Q: What does DFT-PBEsol give for FePtAgCu (space group I-4m2)?
A: The atomic volume is 14 A^3/atom.

Q: What does r²SCAN+D3(BJ)-ATM give for C3H7NO2 (space group P-1) (pressurized to 2 GPa)?
A: The atomic volume is 8 A^3/atom.
When C3H7NO2 (P-1) at ambient pressure is measured, the volume is 9.91 Å³/atom (diffraction).

Q: What does PET-OMAD-S (machine-learned potential) give for TiRh (space group Pmma)?
A: The atomic volume is 14 A^3/atom.
Experiment gives TiRh (P4/mmm) a volume of 14.60 Å³/atom (diffraction).

Q: What does DFT-r2SCAN give for BaSrO2 (space group P4/mmm)?
A: The atomic volume is 19 A^3/atom.